{"formula": "Zr9O2N4", "sg": "C2/m", "case": "(1 0 -2) surface", "xc": "r2SCAN", "surface energy per unit area [J/m2]": 1.81}
{"formula": "Cd4TeSe2S", "sg": "I-42m", "xc": "HSE06", "calculated E_g [eV]": 1.52}
{"formula": "ZnAlBS4", "sg": "I-4", "xc": "r2SCAN", "elastic shear modulus [GPa]": 36, "modulus of elasticity in tension [GPa]": 93}
{"formula": "MgZr2N3", "sg": "C2/m", "xc": "r2SCAN", "volume per atom [Å³/atom]": 11.6}
{"formula": "Ti5Si3C", "sg": "P63/mcm", "case": "(21-32) surface", "xc": "PBEsol", "surface energy per unit area [J/m2]": 2.57}
{"formula": "ScFe6Sn6", "sg": "P6/mmm", "case": "(0001) surface", "xc": "r2SCAN", "electron work function [eV]": 4.74}
{"formula": "Zn2FeCr3O8", "sg": "R-3m", "xc": "r2SCAN", "maximum atomic magnetic moment μ_max [Bohr magnetons]": 3.90, "saturation magnetization [T]": 0.00, "min(E_non-FM) − E_FM [meV per magnetic atom]": -55}
{"formula": "Li2ReBr6", "sg": "R-3", "xc": "r2SCAN+rVV10", "magnetic moment per atom [μB per atom]": 0.00}
{"formula": "FeSi2", "sg": "Cmce", "case": "(110) surface", "xc": "band alignment in G0W0 (on r2SCAN's bands)", "one-shot GW electron affinity at the most stable facet [eV]": 3.85}
{"formula": "Ni2V2O7", "sg": "P21/c", "xc": "r2SCAN", "maximum atomic magnetic moment μ_max [Bohr magnetons]": 1.61, "saturation magnetization [T]": 0.00, "min(E_non-FM) − E_FM [meV per magnetic atom]": -6}
{"formula": "inverse trirutile Cr2WO6", "sg": "P42/mnm", "case": "(110) surface, on: cation, u: Cr 0 W 0", "xc": "r2SCAN+U with 0 eV on Cr and 0 eV on W", "remark": "with the H2O split", "H2O adsorption energy (ΔE_ads) at a cationic metal or metalloid center [eV]": -2.42}
{"formula": "calcite-type VBO3", "case": "ion: H, by: interstitial, directions: 1", "xc": "a learned potential (on structures that it relaxed and DFT didn't)", "MLFF-predicted migration energy E_m of H_i along the easiest route [eV]": 0.878}
{"formula": "Ba4Dy2Cu6NiO15", "sg": "Amm2", "xc": "r2SCAN", "D_calc [g/cc]": 6.94, "energy above the lowest-energy combination of other phases [meV per atom]": 17}
{"formula": "Mg4TeSe2S", "sg": "R3m", "xc": "vdW-DF3-opt2", "D_calc [g/cc]": 4.08, "energy above the lowest-energy combination of other phases [meV per atom]": 48}
{"formula": "Pr2Pt3", "sg": "Cmce", "case": "(0 2 1) surface", "xc": "r2SCAN", "surface energy per unit area [J/m2]": 1.25}
{"formula": "Y3GaO6", "sg": "Cmc21", "case": "face: (1 1 0), atoms: as cut", "xc": "a search for surface states (r2SCAN)", "calculated surface bandgap E_g [eV]": 2.92}
{"formula": "PrRuSnH2", "sg": "P63/mmc", "xc": "r2SCAN", "volume per atom [Å³/atom]": 15.5}
{"formula": "Ta2NbAu2", "sg": "I4/mmm", "xc": "r2SCAN", "enthalpy of formation [eV/atom]": -0.18}
{"formula": "Bi3SbTe6", "sg": "R-3m", "xc": "HSE06+D3", "magnetic moment per atom [μB per atom]": 0.00}
{"formula": "Ta3Ge2", "sg": "P4/mbm", "case": "(1 0 0) surface", "xc": "PBEsol", "surface energy per unit area [J/m2]": 2.05}
{"formula": "Eu2Si", "sg": "Pnma", "xc": "HSEsol", "volume per atom [Å³/atom]": 30.0, "measured": "volume 30.87 Å³/atom (diffraction)"}
{"formula": "CaMg15Ta8N24", "sg": "P1", "case": "(0 1 0) surface", "xc": "r2SCAN", "surface energy per unit area [J/m2]": 1.22}
{"formula": "LiGaSnSe4", "sg": "I-4", "xc": "r2SCAN with spin-orbit coupling", "VB-edge spin splitting Δ_v from r2SCAN [meV]": 31, "conduction-band-edge spin splitting calculated with r²SCAN [meV]": 0.000, "r2SCAN k-linear spin-splitting coefficient at the CBM [eV Å]": 0.04, "Rashba-like share of the spin pattern at the bottom of the conduction band (r2SCAN meta-GGA) [%]": 0.00, "r2SCAN VBM valley splitting [meV]": 0.000}
{"formula": "Cu12RhO4(PO4)3", "sg": "P1", "xc": "r2SCAN", "calculated E_g [eV]": 0.00}
{"formula": "HfGe", "sg": "Pnma", "xc": "PBEsol", "enthalpy of formation [eV/atom]": -0.73}
{"formula": "Sr2HgIn3", "sg": "Cm", "xc": "r2SCAN", "elastic shear modulus [GPa]": 26, "modulus of elasticity in tension [GPa]": 65}
{"formula": "geikielite (MgTiO3)", "sg": "R-3", "xc": "optB86b-vdW", "calculated E_g [eV]": 3.60, "measured": "band gap 3.7 eV (298 K)"}
{"formula": "CaHfN2", "sg": "R-3m", "xc": "r2SCAN+rVV10", "bulk modulus [GPa]": 185}
{"formula": "Zr5Si2Bi2", "sg": "Cmce", "xc": "r2SCAN", "elastic shear modulus [GPa]": 35, "modulus of elasticity in tension [GPa]": 94}
{"formula": "BaLaGaO4", "sg": "P212121", "xc": "r2SCAN", "D_calc [g/cc]": 6.33, "energy above the lowest-energy combination of other phases [meV per atom]": -19, "crystal binding energy relative to isolated atoms [eV/atom]": 5.87}
{"formula": "Na2Sn4O9", "sg": "P-3c1", "xc": "r2SCAN", "D_calc [g/cc]": 5.97, "energy above the lowest-energy combination of other phases [meV per atom]": 65, "crystal binding energy relative to isolated atoms [eV/atom]": 4.54}
{"formula": "Bi4V2O11", "sg": "P21/c", "xc": "r2SCAN", "D_calc [g/cc]": 7.53, "crystal binding energy relative to isolated atoms [eV/atom]": 4.81}